DFT results

Hf3NbO8 [I-42m, tetragonal] was studied in revPBE, where its volume per atom equals 11.5 A^3/atom.
Within DFT (PBE), LaNi2Cd4 [P42/mnm, tetragonal] is found to have a formation energy of -0.18 eV per atom.
Within DFT (PBE), Cd3Zn5S5Se3 [Cm] is found to have a formation energy of -0.69 eV per atom.
Within DFT (PBEsol), ScInO3 [P63/mmc, hexagonal] (+3% biaxial strain in the (10-10) plane) is found to have a volume per atom of 13.2 A^3/atom.
Within DFT (PBEsol), strontium titanium oxide [P4/mbm, tetragonal] (on the lattice of SrHfO3) is found to have a theoretical smallest valence-to-conduction band gap at the same k-point of 1.621 eV. In the lab, unstrained SrTiO3 (cubic perovskite, Pm-3m) shows a smallest direct gap of 3.77 eV (single crystal, 300 K, spectroscopic ellipsometry).
HfMoSe5 [Pm, monoclinic] (at 2.5 GPa) was studied in DFT (PBE), where its volume per atom equals 26.2 A^3/atom.
Within DFT (PBE), Ca2NH [P-3m1] is found to have a mean electronic dielectric constant ε∞ of 5.450.
Within GFN1-xTB (tight binding), tsumoite (bismuth monotelluride) (+1.2% biaxial strain in the (0001) plane) is found to have a volume per atom of 31.1 A^3/atom. Measurements on unstrained BiTe (P-3m1) find a volume of 33.89 Å³/atom (diffraction).